Relaxed structures from a DFT study of Co on Nb's site in Nb2O5 (C2/c)

They can include metastable forms and reference structures, such as a clean host or a free molecule. Learned potentials proposed many of the starting structures, and made any amorphous part.

A periodic cell (CoNb19O50, charge +6, net moment 6 μB), relaxed in DD-RSH-CAM with forces of up to 0.27 eV/Å left:
70
Lattice="6.3972 -7.3394 0.0298 -7.8231 -2.4465 5.3619 -4.9713 -7.3394 -5.4214" pbc="T T T"
O -5.391 -6.92 -4.185
Nb -0.873 -13.396 -4.141
Nb -3.501 -11.017 -4.124
Co -3.873 -7.91 -3.861
O -1.759 -14.946 -3.364
O -1.705 -10.044 -3.438
O 2.22 -12.161 -3.088
O -4.22 -9.392 -2.906
O -0.709 -12.445 -2.678
O -0.955 -7.46 -2.712
O -7.127 -9.989 -2.63
O -3.185 -11.752 -2.13
O 3.115 -9.632 -2.128
O -3.299 -7.09 -2.141
Nb -1.313 -10.702 -1.622
O 0.486 -10.322 -1.467
Nb -7.857 -8.468 -1.505
Nb -4.132 -13.147 -1.4
O -6.048 -7.901 -1.398
Nb 2.217 -6.15 -1.414
O 0.384 -5.518 -1.354
O -5.978 -12.878 -1.317
Nb -1.354 -6.124 -1.273
Nb -4.433 -8.785 -1.028
Nb 2.216 -10.905 -0.886
O -8.823 -11.904 -0.779
O -2.408 -9.42 -0.765
O 3.935 -7.085 -0.752
O -2.536 -14.281 -0.678
O -2.451 -4.592 -0.694
O -5.006 -10.245 -0.203
O -4.901 -5.203 -0.215
O 1.465 -7.57 -0.102
O 1.44 -2.626 -0.107
O -7.845 -14.463 0.014
O -1.332 -11.763 -0.012
O -7.837 -9.455 0.024
O -1.495 -2.254 0.041
O -1.428 -7.112 0.144
O -10.292 -10.159 0.446
O -3.937 -12.56 0.544
O -3.972 -7.753 0.588
O 2.454 -5.203 0.629
O -3.989 -2.747 0.676
Nb -8.299 -5.785 0.966
Nb -8.512 -10.87 1.118
O -6.693 -6.752 1.203
O -6.774 -11.695 1.284
Nb -2.15 -8.66 1.35
O -0.359 -9.236 1.371
Nb -4.922 -6.142 1.37
O -0.29 -4.34 1.405
Nb -2.045 -3.703 1.37
O -4.644 -14.702 1.488
Nb -5.021 -11.194 1.514
Nb 1.317 -8.376 1.46
O -3.195 -10.156 1.98
O -9.892 -7.443 1.985
O -3.113 -5.202 1.962
O -5.686 -9.586 2.469
O -5.623 -4.658 2.47
O 0.73 -7.002 2.635
O -8.597 -5.164 2.63
O -2.191 -7.605 2.761
O -4.66 -7.047 3.276
O -4.643 -2.08 3.311
Nb -2.795 -11.038 3.947
Nb -5.597 -3.622 3.933
Nb -2.817 -6.11 3.987
O -7.446 -3.062 4.025

A periodic cell (CoNb19O50, charge +5, net moment 5 μB), relaxed in DD-RSH-CAM with forces of up to 0.17 eV/Å left:
70
Lattice="6.3972 -7.3394 0.0298 -7.8231 -2.4465 5.3619 -4.9713 -7.3394 -5.4214" pbc="T T T"
Nb -0.878 -13.409 -4.16
Nb -3.455 -11.026 -4.206
O -5.43 -6.973 -4.207
Co -3.674 -7.455 -3.663
O -1.728 -14.971 -3.417
O -1.825 -10.048 -3.428
O 2.319 -12.011 -3.113
O -4.125 -9.25 -3.034
O -0.832 -12.422 -2.704
O -7.143 -9.994 -2.667
O -0.865 -7.559 -2.731
O -3.266 -11.749 -2.133
O 3.148 -9.536 -2.093
O -3.308 -7.085 -1.932
Nb -1.371 -10.838 -1.491
O 0.454 -10.407 -1.458
Nb -7.901 -8.528 -1.46
O -6.033 -7.947 -1.453
Nb 2.141 -6.112 -1.465
Nb -4.124 -13.192 -1.411
O 0.308 -5.545 -1.427
O -5.973 -12.924 -1.322
Nb -1.466 -6.16 -1.341
Nb 2.246 -10.856 -0.997
Nb -4.371 -8.542 -0.934
O -8.807 -11.96 -0.784
O 3.893 -7.055 -0.77
O -2.578 -14.361 -0.715
O -2.419 -9.448 -0.725
O -2.47 -4.581 -0.68
O -4.925 -10.166 -0.193
O -4.908 -5.183 -0.2
O 1.451 -2.732 -0.247
O 1.441 -7.575 -0.146
O -7.785 -14.531 0.026
O -1.465 -11.926 -0.027
O -7.846 -9.513 0.021
O -1.488 -2.225 0.039
O -1.465 -7.114 0.125
O -10.296 -10.238 0.451
O -3.974 -12.606 0.569
O 2.429 -5.235 0.578
O -3.978 -2.737 0.616
O -3.998 -7.71 0.676
Nb -8.486 -10.997 1.167
Nb -8.427 -5.95 1.151
O -6.735 -11.727 1.268
O -6.735 -6.75 1.251
Nb -2.054 -3.707 1.338
Nb -4.975 -11.134 1.404
O -0.32 -9.26 1.356
Nb -2.088 -8.666 1.352
Nb 1.367 -8.385 1.41
Nb -4.971 -6.01 1.397
O -0.28 -4.258 1.408
O -10.976 -7.592 1.508
O -3.171 -10.133 1.973
O -9.714 -7.454 2.038
O -3.113 -5.212 1.983
O -5.689 -9.575 2.445
O -5.649 -4.59 2.454
O 0.751 -7.009 2.584
O -8.533 -5.059 2.662
O -2.16 -7.621 2.772
O -4.673 -7.033 3.295
O -4.639 -2.089 3.316
Nb -2.83 -10.958 3.989
O -1.036 -10.341 4.025
Nb -2.818 -6.136 3.986
Nb -5.651 -3.595 3.979

A periodic cell (CoNb19O50, charge +6, net moment 4 μB), relaxed in HSE06 with forces of up to 0.23 eV/Å left:
70
Lattice="6.3972 -7.3394 0.0298 -7.8231 -2.4465 5.3619 -4.9713 -7.3394 -5.4214" pbc="T T T"
Nb -3.453 -11.018 -4.223
O -5.424 -7.041 -4.222
Nb -0.848 -13.413 -4.141
Co -3.745 -7.42 -3.751
O -1.803 -10.047 -3.453
O -1.733 -14.974 -3.414
O 2.304 -12.037 -3.083
O -4.108 -9.187 -3.047
O -0.78 -12.429 -2.664
O -0.984 -7.536 -2.677
O -7.128 -10.005 -2.616
O -3.256 -11.735 -2.14
O 3.153 -9.537 -2.074
O -3.275 -7.025 -1.936
Nb -1.354 -10.835 -1.505
Nb -7.9 -8.503 -1.458
O -6.04 -7.923 -1.457
Nb 2.208 -6.131 -1.467
Nb -4.131 -13.18 -1.423
O 0.457 -10.363 -1.449
O 0.383 -5.451 -1.374
O -5.987 -12.878 -1.327
Nb -1.351 -6.074 -1.301
Nb 2.231 -10.892 -0.966
Nb -4.435 -8.719 -0.934
O -8.813 -11.933 -0.764
O -2.466 -9.42 -0.786
O 3.902 -7.039 -0.777
O -2.579 -14.336 -0.715
O -2.434 -4.551 -0.668
O -4.892 -5.242 -0.266
O 1.446 -2.72 -0.28
O -5.041 -10.259 -0.224
O 1.437 -7.587 -0.17
O -7.756 -14.53 0.039
O -1.465 -11.882 0
O -7.876 -9.485 0.066
O -1.446 -7.093 0.139
O -1.462 -2.199 0.075
O -10.339 -10.215 0.446
O -3.99 -12.619 0.583
O -4.013 -7.769 0.645
O 2.459 -5.228 0.601
O -3.978 -2.76 0.644
Nb -8.412 -5.95 1.142
Nb -8.48 -10.981 1.176
O -6.732 -6.786 1.233
O -6.768 -11.75 1.333
O -0.333 -9.289 1.32
Nb -2.101 -8.653 1.332
Nb 1.346 -8.387 1.401
Nb -4.952 -6.072 1.362
O -0.271 -4.278 1.419
Nb -2.05 -3.706 1.369
Nb -4.967 -11.192 1.488
O -10.985 -7.614 1.53
O -3.202 -10.149 1.946
O -9.704 -7.452 2.049
O -3.119 -5.225 1.969
O -5.724 -9.555 2.41
O -5.659 -4.596 2.381
O 0.724 -7.004 2.575
O -8.519 -5.075 2.684
O -2.155 -7.628 2.773
O -4.651 -7.018 3.277
O -4.641 -2.085 3.316
Nb -5.65 -3.619 3.911
Nb -2.796 -10.967 4
O -1.023 -10.303 4.001
Nb -2.813 -6.125 3.996

A periodic cell (CoNb19O50, charge +5, net moment 5 μB), relaxed in HSE06 with forces of up to 0.15 eV/Å left:
70
Lattice="6.3972 -7.3394 0.0298 -7.8231 -2.4465 5.3619 -4.9713 -7.3394 -5.4214" pbc="T T T"
Nb -3.453 -11.028 -4.214
O -5.385 -7.008 -4.208
Nb -0.822 -13.427 -4.147
Co -3.744 -7.469 -3.669
O -1.729 -14.986 -3.422
O -1.81 -10.062 -3.438
O 2.284 -11.985 -3.126
O -4.13 -9.235 -3.05
O -0.779 -12.444 -2.677
O -0.842 -7.566 -2.701
O -7.129 -10.006 -2.635
O -3.249 -11.748 -2.13
O 3.16 -9.519 -2.083
O -3.315 -7.058 -1.956
Nb -1.363 -10.84 -1.482
O 0.459 -10.373 -1.461
Nb -7.903 -8.52 -1.457
Nb 2.146 -6.105 -1.462
Nb -4.131 -13.188 -1.414
O -6.042 -7.915 -1.433
O 0.315 -5.495 -1.418
O -5.982 -12.882 -1.326
Nb -1.447 -6.146 -1.341
Nb 2.25 -10.855 -1.005
Nb -4.372 -8.546 -0.962
O -8.812 -11.946 -0.78
O 3.899 -7.043 -0.769
O -2.585 -14.358 -0.715
O -2.421 -9.439 -0.737
O -2.456 -4.571 -0.676
O 1.437 -2.737 -0.273
O -4.949 -10.184 -0.231
O 1.431 -7.58 -0.17
O -4.919 -5.201 -0.229
O -7.766 -14.518 0.043
O -1.449 -11.92 -0.003
O -7.855 -9.5 0.045
O -1.453 -7.107 0.133
O -1.468 -2.208 0.067
O -10.328 -10.228 0.475
O -3.977 -12.617 0.576
O 2.452 -5.24 0.599
O -3.974 -2.746 0.629
O -3.989 -7.72 0.67
Nb -8.482 -10.997 1.179
Nb -8.427 -5.972 1.158
O -6.74 -11.756 1.28
O -0.315 -9.294 1.338
Nb -2.084 -8.669 1.35
O -6.738 -6.794 1.25
Nb -4.977 -11.126 1.389
Nb 1.364 -8.387 1.402
Nb -4.976 -6.022 1.379
O -0.276 -4.293 1.419
Nb -2.051 -3.714 1.352
O -11.015 -7.614 1.511
O -3.176 -10.144 1.956
O -9.73 -7.47 2.038
O -3.119 -5.222 1.974
O -5.7 -9.558 2.427
O -5.666 -4.581 2.427
O 0.728 -7.009 2.575
O -8.52 -5.085 2.685
O -2.149 -7.626 2.783
O -4.668 -7.019 3.301
O -4.65 -2.083 3.321
Nb -2.84 -10.961 3.993
O -1.044 -10.304 3.998
Nb -2.825 -6.123 3.992
Nb -5.675 -3.588 3.962

A periodic cell (CoNb19O50, charge +4, net moment 4 μB), relaxed in HSE06 with forces of up to 0.29 eV/Å left:
70
Lattice="6.3972 -7.3394 0.0298 -7.8231 -2.4465 5.3619 -4.9713 -7.3394 -5.4214" pbc="T T T"
Nb -3.464 -11.007 -4.167
Nb -0.767 -13.457 -4.117
O -5.516 -6.94 -4.108
Co -3.944 -7.649 -3.899
O -1.709 -10.102 -3.451
O -1.794 -14.973 -3.377
O 2.345 -11.952 -3.117
O -4.173 -9.308 -2.962
O -0.904 -7.551 -2.66
O -0.765 -12.447 -2.626
O -7.123 -10.003 -2.62
O -3.251 -11.756 -2.109
O 3.165 -9.51 -2.073
O -3.269 -7.071 -2.066
Nb -1.314 -10.844 -1.531
O 0.482 -10.332 -1.454
Nb -7.873 -8.494 -1.459
Nb -4.13 -13.182 -1.377
O -6.063 -7.897 -1.36
Nb 2.197 -6.088 -1.406
O 0.364 -5.443 -1.402
O -5.986 -12.88 -1.297
Nb -1.374 -6.088 -1.35
Nb -4.408 -8.787 -1.128
Nb 2.258 -10.859 -0.979
O -8.814 -11.917 -0.817
O -2.418 -9.444 -0.765
O -2.583 -14.336 -0.69
O 3.911 -7.022 -0.733
O -2.451 -4.559 -0.691
O -4.912 -5.212 -0.277
O -4.997 -10.254 -0.232
O 1.443 -2.732 -0.239
O 1.426 -7.566 -0.136
O -7.863 -14.449 0.031
O -1.434 -11.888 0.003
O -7.863 -9.496 0.047
O -1.439 -7.079 0.102
O -1.471 -2.216 0.054
O -10.298 -10.261 0.479
O -3.969 -12.59 0.606
O -3.98 -7.746 0.565
O 2.419 -5.206 0.616
O -3.986 -2.743 0.637
Nb -8.405 -5.922 1.147
Nb -8.541 -10.966 1.179
O -6.724 -6.778 1.236
O -6.757 -11.727 1.298
O -0.358 -9.265 1.333
Nb -2.137 -8.647 1.297
Nb -4.924 -6.14 1.284
Nb 1.334 -8.367 1.443
O -0.293 -4.328 1.407
Nb -2.042 -3.705 1.358
Nb -5.012 -11.149 1.481
O -10.962 -7.567 1.514
O -3.119 -5.218 1.93
O -3.184 -10.127 1.973
O -9.676 -7.433 2.044
O -5.624 -4.634 2.41
O -5.696 -9.551 2.472
O 0.678 -7.01 2.618
O -2.172 -7.605 2.745
O -8.496 -5.049 2.695
O -4.659 -7.026 3.267
O -4.656 -2.094 3.313
Nb -5.601 -3.653 3.915
Nb -2.782 -10.942 4.001
Nb -2.823 -6.124 3.972
O -1.017 -10.318 4.083

A periodic cell (CoNb19O50, charge +2, net moment 6 μB), relaxed in HSE06 with forces of up to 0.34 eV/Å left:
70
Lattice="6.3972 -7.3394 0.0298 -7.8231 -2.4465 5.3619 -4.9713 -7.3394 -5.4214" pbc="T T T"
O 1.217 -13.996 -4.242
Nb -1.015 -13.356 -4.106
Nb -3.629 -10.88 -4.029
Co -3.199 -6.11 -3.69
O -1.716 -14.992 -3.363
O -1.711 -10.084 -3.385
O -4.232 -9.419 -2.873
O 2.222 -11.957 -2.827
O -0.74 -12.482 -2.589
O -7.15 -10.042 -2.574
O -0.703 -7.609 -2.556
O -3.248 -11.809 -2.11
O 3.202 -9.448 -2.018
O -3.199 -7.004 -1.934
Nb -4.123 -13.282 -1.428
Nb 2.228 -11.006 -1.357
Nb -1.359 -10.894 -1.377
Nb -7.839 -8.543 -1.409
O -6.048 -7.89 -1.366
Nb 2.187 -6.11 -1.409
O -5.982 -12.945 -1.272
O 0.407 -10.325 -1.327
Nb -4.232 -8.485 -1.304
Nb -1.352 -6.081 -1.298
O 0.408 -5.425 -1.317
O -2.601 -14.41 -0.679
O -8.816 -11.882 -0.748
O -2.42 -9.437 -0.712
O 3.955 -6.98 -0.681
O -2.406 -4.549 -0.682
O -4.907 -10.096 -0.185
O -4.899 -5.174 -0.16
O 1.489 -7.588 -0.115
O 1.481 -2.612 -0.118
O -1.495 -11.997 0.04
O -7.95 -14.377 0.108
O -7.943 -9.517 0.102
O -1.433 -2.145 0.126
O -1.409 -7.07 0.177
O -5.923 -15.768 0.264
O -3.987 -12.673 0.623
O -10.291 -10.067 0.63
O -3.932 -7.7 0.66
O 2.367 -5.193 0.743
O -3.924 -2.764 0.689
O -6.692 -11.713 1.327
Nb -8.442 -11.071 1.338
Nb -4.887 -11.071 1.309
O -0.342 -9.258 1.331
Nb -2.134 -8.6 1.347
O -6.731 -6.802 1.269
Nb -4.938 -6.157 1.316
Nb -8.504 -6.132 1.276
Nb -2.207 -3.678 1.337
Nb 1.424 -8.583 1.359
O -0.372 -4.293 1.356
O -3.161 -10.139 1.961
O -9.443 -7.685 2.03
O -3.13 -5.226 2.009
O -5.662 -9.532 2.482
O -5.644 -4.644 2.486
O 0.761 -7.084 2.611
O -8.547 -5.146 2.744
O -2.172 -7.629 2.829
O -4.655 -7.009 3.35
O -4.672 -2.105 3.358
Nb -5.66 -3.649 3.947
Nb -2.872 -10.981 4.019
O -1.059 -10.373 3.974
Nb -2.859 -6.074 4.03

A periodic cell (CoNb19O50, net moment 6 μB), relaxed in HSE06 with forces of up to 0.28 eV/Å left:
70
Lattice="6.3972 -7.3394 0.0298 -7.8231 -2.4465 5.3619 -4.9713 -7.3394 -5.4214" pbc="T T T"
Nb -0.621 -13.526 -4.073
Nb -3.519 -11.051 -4.066
O -5.29 -6.768 -4.029
Co -3.545 -6.044 -3.868
O -1.716 -15.029 -3.363
O -1.735 -10.101 -3.406
O 2.147 -11.896 -2.803
O -4.235 -9.506 -2.845
O -0.748 -12.47 -2.607
O -7.153 -10.068 -2.595
O -0.737 -7.606 -2.591
O -3.256 -11.878 -2.059
O 3.183 -9.432 -1.982
O -3.259 -6.988 -2.018
Nb -4.213 -13.399 -1.375
Nb -1.411 -10.998 -1.386
Nb -7.832 -8.54 -1.421
Nb -4.208 -8.523 -1.374
Nb -1.456 -6.083 -1.391
O 0.35 -5.45 -1.365
O -6.03 -12.839 -1.337
Nb 2.162 -10.96 -1.321
O 0.354 -10.317 -1.32
O -6.065 -7.928 -1.335
Nb 2.148 -6.072 -1.322
O -2.505 -14.38 -0.703
O -8.831 -11.915 -0.741
O -2.457 -9.459 -0.713
O -2.439 -4.551 -0.695
O 3.967 -6.999 -0.638
O -4.935 -5.163 -0.151
O -4.979 -14.973 -0.144
O -4.945 -10.059 -0.144
O 1.473 -7.6 -0.112
O 1.474 -2.628 -0.085
O -7.857 -14.429 0.081
O -1.475 -11.998 0.082
O -7.973 -9.544 0.088
O -1.465 -7.08 0.091
O -1.443 -2.176 0.127
O -10.34 -10.089 0.605
O -3.948 -12.573 0.661
O -3.954 -7.681 0.667
O 2.411 -5.199 0.672
O -3.936 -2.771 0.688
O -6.714 -11.698 1.345
Nb -8.477 -11.075 1.315
Nb -4.907 -11.024 1.339
O -0.344 -9.223 1.339
Nb -2.137 -8.596 1.309
O -6.77 -6.801 1.289
Nb -8.578 -6.176 1.306
Nb -4.971 -6.172 1.312
O -0.355 -4.327 1.341
Nb -2.161 -3.72 1.332
Nb 1.459 -8.58 1.373
O -3.151 -10.121 1.985
O -9.58 -7.682 1.975
O -3.152 -5.234 1.993
O -5.667 -4.657 2.515
O -5.641 -9.526 2.569
O 0.749 -7.069 2.575
O -2.171 -7.6 2.784
O -8.571 -5.17 2.77
O -4.667 -7.009 3.355
O -4.69 -2.126 3.361
Nb -2.877 -10.984 4.036
O -1.078 -10.35 3.993
Nb -2.88 -6.096 4.019
Nb -5.695 -3.654 3.98

A periodic cell (CoNb19O50, charge +4, atomic moments summing to 2 μB), relaxed in r2SCAN with forces of up to 0.72 eV/Å left:
70
Lattice="6.3972 -7.3394 0.0298 -7.8231 -2.4465 5.3619 -4.9713 -7.3394 -5.4214" pbc="T T T"
Nb -3.479 -10.975 -4.183
Nb -0.76 -13.443 -4.124
O -5.423 -6.962 -4.146
Co -3.848 -7.472 -3.759
O -1.711 -10.138 -3.454
O -1.771 -15.005 -3.398
O 2.238 -11.937 -3.113
O -4.208 -9.278 -3.06
O -0.722 -12.498 -2.567
O -0.716 -7.614 -2.607
O -7.088 -10.034 -2.546
O -3.224 -11.733 -2.117
O 3.191 -9.489 -2.069
O -3.276 -7.084 -2.126
Nb -1.314 -10.851 -1.486
O 0.485 -10.257 -1.483
O 0.297 -5.39 -1.452
Nb -4.15 -13.173 -1.398
Nb -7.847 -8.481 -1.436
O -6.053 -7.802 -1.373
Nb -1.459 -6.162 -1.39
Nb 2.113 -6.065 -1.418
O -6.013 -12.779 -1.326
Nb -4.36 -8.711 -1.21
Nb 2.254 -10.864 -1.005
O -8.863 -11.865 -0.79
O -2.596 -14.339 -0.707
O -2.409 -9.425 -0.743
O 3.912 -6.992 -0.737
O -2.45 -4.567 -0.697
O -4.977 -10.238 -0.291
O -4.972 -5.216 -0.337
O 1.397 -2.711 -0.31
O 1.403 -7.587 -0.211
O -7.837 -14.409 0.097
O -1.413 -11.905 0.067
O -7.824 -9.503 0.108
O -1.448 -2.204 0.133
O -1.409 -7.08 0.161
O -3.962 -12.631 0.604
O -10.315 -10.195 0.624
O -3.943 -7.725 0.565
O 2.423 -5.225 0.614
O -3.974 -2.765 0.678
Nb -8.431 -11.032 1.211
O -6.747 -6.895 1.24
Nb -8.431 -5.985 1.193
O -6.71 -11.883 1.281
O -0.336 -9.358 1.329
Nb -2.108 -8.651 1.319
Nb -4.954 -6.152 1.265
Nb -4.982 -11.112 1.43
Nb 1.354 -8.404 1.414
O -0.277 -4.411 1.425
Nb -2.032 -3.713 1.368
O -11.084 -7.581 1.459
O -3.152 -5.241 1.94
O -3.168 -10.161 1.969
O -9.733 -7.515 1.992
O -5.695 -4.587 2.33
O -5.723 -9.534 2.405
O 0.645 -7.029 2.587
O -2.151 -7.621 2.827
O -8.478 -5.102 2.775
O -4.682 -6.984 3.276
O -4.654 -2.077 3.334
Nb -5.648 -3.641 3.885
Nb -2.794 -10.931 4.022
O -1.032 -10.207 4.05
Nb -2.844 -6.098 3.966

A periodic cell (CoNb19O50, charge +6, net moment 2 μB), relaxed in DD-RSH-CAM with forces of up to 0.19 eV/Å left:
70
Lattice="6.3972 -7.3394 0.0298 -7.8231 -2.4465 5.3619 -4.9713 -7.3394 -5.4214" pbc="T T T"
O 0.832 -14.311 -4.354
Nb -0.931 -13.38 -4.152
Nb -3.461 -10.997 -4.184
Co -3.892 -7.46 -3.719
O -1.74 -14.962 -3.403
O -1.799 -10.018 -3.429
O 2.359 -12.045 -3.093
O -4.139 -9.292 -2.948
O -0.824 -12.408 -2.679
O -7.158 -10 -2.653
O -0.907 -7.544 -2.673
O -3.267 -11.748 -2.152
O 3.166 -9.547 -2.073
O -3.271 -7.043 -1.905
Nb -1.353 -10.85 -1.493
Nb -7.901 -8.515 -1.451
Nb -4.127 -13.193 -1.419
O 0.461 -10.407 -1.444
O -6.035 -7.988 -1.45
O 0.372 -5.472 -1.394
O -5.974 -12.924 -1.326
Nb -1.353 -6.105 -1.313
Nb 2.243 -10.906 -0.98
Nb -4.422 -8.74 -0.892
O -8.799 -11.946 -0.774
O -2.469 -9.442 -0.755
O 3.865 -7.035 -0.803
O -2.563 -14.346 -0.719
O -2.435 -4.571 -0.68
O -4.869 -5.241 -0.258
O -5.031 -10.263 -0.188
O 1.489 -2.586 -0.175
O 1.442 -7.561 -0.148
O -7.811 -14.518 0.029
O -1.473 -11.899 -0.013
O -7.931 -9.51 0.053
O -1.44 -7.104 0.137
O -1.468 -2.192 0.052
O -10.317 -10.229 0.47
O -3.969 -12.616 0.575
O 2.412 -5.18 0.564
O -3.973 -2.757 0.615
O -4.007 -7.76 0.658
Nb -8.427 -11.006 1.222
O -6.716 -6.748 1.235
Nb -8.409 -5.948 1.161
O -0.324 -9.256 1.326
Nb -2.083 -8.634 1.331
Nb -2.061 -3.692 1.342
O -6.727 -11.738 1.354
Nb 1.361 -8.38 1.396
Nb -4.93 -6.075 1.356
O -0.274 -4.232 1.385
Nb -4.916 -11.196 1.506
O -10.936 -7.599 1.521
O -3.201 -10.144 1.956
O -3.117 -5.209 1.963
O -9.672 -7.448 2.053
O -5.711 -9.561 2.41
O -5.647 -4.6 2.371
O 0.748 -7.007 2.581
O -8.522 -5.052 2.673
O -2.168 -7.623 2.762
O -4.654 -7.014 3.264
O -4.645 -2.092 3.32
Nb -5.624 -8.573 3.868
Nb -5.631 -3.637 3.878
Nb -2.791 -10.938 4.006
O -1.008 -10.33 3.969
Nb -2.82 -6.124 3.994

A periodic cell (CoNb19O50, charge +6, net moment 8 μB), relaxed in DD-RSH-CAM with forces of up to 0.25 eV/Å left:
70
Lattice="6.3972 -7.3394 0.0298 -7.8231 -2.4465 5.3619 -4.9713 -7.3394 -5.4214" pbc="T T T"
O -5.582 -7.109 -4.28
Nb -3.446 -10.982 -4.179
Nb -0.9 -13.393 -4.147
Co -3.9 -7.366 -3.695
O -1.761 -14.957 -3.388
O -1.764 -10.043 -3.436
O 2.353 -12.036 -3.112
O -4.128 -9.209 -2.986
O -0.791 -12.421 -2.676
O -7.163 -9.996 -2.652
O -0.896 -7.541 -2.697
O -3.251 -11.739 -2.153
O 3.17 -9.544 -2.071
O -3.283 -7.047 -1.925
Nb -1.346 -10.848 -1.499
Nb -7.92 -8.511 -1.455
Nb 2.204 -6.123 -1.478
Nb -4.126 -13.179 -1.421
O 0.469 -10.4 -1.438
O -6.066 -7.98 -1.404
O 0.376 -5.475 -1.386
O -5.974 -12.914 -1.324
Nb -1.351 -6.11 -1.33
Nb 2.247 -10.896 -0.964
Nb -4.44 -8.744 -0.917
O -8.792 -11.949 -0.778
O -2.475 -9.442 -0.78
O 3.878 -7.036 -0.783
O -2.576 -14.339 -0.715
O -2.434 -4.58 -0.686
O -4.865 -5.239 -0.261
O -5.035 -10.266 -0.199
O 1.497 -2.591 -0.185
O 1.446 -7.554 -0.141
O -7.8 -14.528 0.022
O -1.469 -11.889 -0.016
O -7.973 -9.514 0.048
O -1.48 -2.222 0.039
O -1.446 -7.11 0.114
O -10.347 -10.261 0.481
O -3.968 -12.606 0.576
O -4.007 -7.771 0.643
O 2.427 -5.18 0.586
O -3.98 -2.752 0.626
Nb -8.418 -11.021 1.214
O -6.715 -6.745 1.232
Nb -8.404 -5.938 1.151
O -0.33 -9.254 1.322
Nb -2.094 -8.639 1.32
Nb -4.924 -6.089 1.343
Nb -2.059 -3.697 1.348
O -6.715 -11.743 1.358
Nb 1.352 -8.372 1.406
O -0.262 -4.214 1.413
Nb -4.91 -11.184 1.51
O -10.933 -7.598 1.51
O -3.198 -10.141 1.955
O -9.674 -7.441 2.044
O -3.113 -5.215 1.961
O -5.702 -9.559 2.424
O -5.644 -4.605 2.363
O 0.733 -7.001 2.589
O -2.167 -7.621 2.748
O -8.518 -5.05 2.666
O -4.653 -7.016 3.261
O -4.664 -2.093 3.318
Nb -5.639 -3.644 3.863
Nb -2.794 -10.948 4.011
O -1.015 -10.333 3.976
Nb -2.818 -6.128 3.991

A periodic cell (CoNb19O50, charge +5, net moment 5 μB), relaxed in DD-RSH-CAM with forces of up to 0.20 eV/Å left:
70
Lattice="6.3972 -7.3394 0.0298 -7.8231 -2.4465 5.3619 -4.9713 -7.3394 -5.4214" pbc="T T T"
O 0.877 -14.284 -4.202
Nb -0.759 -13.461 -4.167
Nb -3.418 -11.04 -4.196
Co -3.943 -7.357 -3.613
O -1.783 -14.982 -3.372
O -1.778 -10.05 -3.435
O 2.323 -11.957 -3.098
O -4.138 -9.251 -3.001
O -0.788 -12.431 -2.706
O -7.156 -10.008 -2.66
O -0.822 -7.564 -2.729
O -3.251 -11.752 -2.155
O 3.184 -9.521 -2.07
O -3.299 -7.115 -1.949
Nb -1.333 -10.88 -1.505
Nb -7.912 -8.523 -1.462
Nb 2.15 -6.092 -1.451
Nb -4.137 -13.182 -1.418
O 0.478 -10.405 -1.446
O -6.035 -8.011 -1.395
Nb -1.445 -6.178 -1.369
O 0.308 -5.528 -1.431
O -5.983 -12.902 -1.324
Nb 2.275 -10.846 -0.989
Nb -4.338 -8.603 -0.948
O -8.816 -11.904 -0.788
O 3.897 -7.038 -0.755
O -2.583 -14.359 -0.719
O -2.416 -9.485 -0.723
O -2.459 -4.591 -0.692
O -4.934 -10.203 -0.195
O -4.893 -5.203 -0.237
O 1.503 -2.628 -0.196
O 1.438 -7.565 -0.146
O -7.894 -14.437 0.008
O -1.448 -11.939 -0.027
O -7.968 -9.523 0.037
O -1.477 -2.231 0.042
O -1.46 -7.131 0.105
O -10.409 -10.28 0.545
O -3.962 -12.607 0.574
O 2.4 -5.211 0.557
O -3.972 -2.736 0.626
O -3.979 -7.726 0.664
Nb -8.422 -5.961 1.149
Nb -8.407 -11.043 1.193
O -6.728 -6.761 1.229
O -6.694 -11.736 1.328
Nb -2.053 -8.658 1.342
Nb -4.949 -6.059 1.332
Nb -2.039 -3.706 1.337
Nb -4.905 -11.11 1.431
O -0.305 -9.255 1.369
Nb 1.394 -8.356 1.416
O -0.261 -4.241 1.405
O -11.001 -7.586 1.524
O -3.166 -10.139 1.972
O -9.721 -7.472 2.031
O -3.131 -5.206 1.956
O -5.674 -4.59 2.372
O -5.667 -9.563 2.46
O 0.713 -7.002 2.597
O -8.524 -5.071 2.66
O -2.167 -7.611 2.76
O -4.684 -7.008 3.273
O -4.665 -2.104 3.342
Nb -5.652 -3.652 3.883
Nb -2.816 -10.953 4.006
O -1.032 -10.348 3.992
Nb -2.839 -6.11 3.96
